DFT results

| compound | symmetry | case | theory | remark | highest optical phonon frequency at Γ [cm⁻¹] | lab value |
|---|---|---|---|---|---|---|
| tetragonal ordered Hf0.5Zr0.5O2 | P-4m2 | +2.4% uniaxial strain along [001] | PBEsol | without LO-TO splitting | 659 | - |
| rhombohedral BiSbSe2Te | R3m | - | PET-OMAD-S+D3(BJ) (machine-learned potential) | without LO-TO splitting | 196 | highest zone-centre phonon 186.6 cm⁻¹ (5 K, polarised Raman scattering) |
| zirconium disulfide | - | sheet, -1% biaxial strain in its plane | PBE | without LO-TO splitting | 340 | - |
| trigonal ordered Cd0.5Mg0.5S | P3m1 | - | PBE | without LO-TO splitting | 316 | - |
| trigonal AgCu2In | P3m1 | - | PET-MAD-S 1.6 (machine-learned potential) | without LO-TO splitting | 184 | - |
| BeZn3Te4 | P3m1 | +5.4% shear strain between [1-100] and [0001] | r2SCAN | without LO-TO splitting | 460 | - |
| Al3NP2 | P3m1 | - | r2SCAN | without LO-TO splitting | 691 | - |
| tin disulfide | - | sheet, +1.5% biaxial strain in its plane | PBEsol | without LO-TO splitting | 344 | - |
| orthorhombic LaAu | Cmcm | -1% biaxial strain in the (001) plane | PET-OMat-S (machine-learned potential) | without LO-TO splitting | 116 | - |
| tetragonal Sn2CGe | P-4m2 | - | PET-OMAD-S (machine-learned potential) | without LO-TO splitting | 485 | - |
| hexagonal silicon carbide | P-6m2 | +3.6% biaxial strain in the (0001) plane | LDA | without LO-TO splitting | 893 | unstrained SiC (3C (zinc blende), F-43m): highest zone-centre phonon 797.5 cm⁻¹ (292 K, FTIR reflectance) |
| orthorhombic ordered Sn0.125Si0.375Ge0.5 | Pmm2 | +2% biaxial strain in the (001) plane | r2SCAN | without LO-TO splitting | 396 | - |
| orthorhombic CdSb2 | Pna2_1 | - | PET-OMat-S (machine-learned potential) | without LO-TO splitting | 168 | - |
| orthorhombic Cs2AuCuO4 | Amm2 | - | LDA+U | without LO-TO splitting | 646 | - |
| rhombohedral ordered Ba0.5Sr0.5O | R-3m | - | rigid-ion Morse (force field) | without LO-TO splitting | 437 | - |
| SnPt2S6 | P-31m | -2% biaxial strain in the (0001) plane | PBE+D3(BJ) | without LO-TO splitting | 341 | - |
| galena (PbS) | Fm-3m | -0.75% biaxial strain in the (001) plane | PBE | doubtful; without LO-TO splitting | 67 | unstrained PbS (Fm-3m): highest zone-centre phonon 65 cm⁻¹ (at 300 K) |
| tetragonal ordered Hf0.5Ti0.5O2 | P-42_1m | - | PBE | without LO-TO splitting | 777 | - |
| tetragonal Ca2AuGaO4 | P4/mmm | - | MACE-MPA-0 (machine-learned potential) | without LO-TO splitting | 605 | - |
| BaSnZr2O6 | Pmm2 | - | PBEsol | without LO-TO splitting | 697 | - |
| c-boron nitride | - | - | PBE | without LO-TO splitting | 1028 | highest zone-centre phonon 1056 cm⁻¹ (zinc blende (cubic), Raman scattering) |
| rock-salt magnesium sulfide | Fm-3m | +2.25% biaxial strain in the (111) plane | PBEsol | without LO-TO splitting | 222 | unstrained MgS (Fm-3m): highest zone-centre phonon 240 cm⁻¹ (infrared spectroscopy) |
| monoclinic SnSSe | P2/m | +3% uniaxial strain along [001] | PBE+D3(BJ) | without LO-TO splitting | 295 | - |
| hexagonal Mn3Cu3AsP2 | P-62m | - | PET-OMat-S (machine-learned potential) | not the ground state; without LO-TO splitting | 313 | - |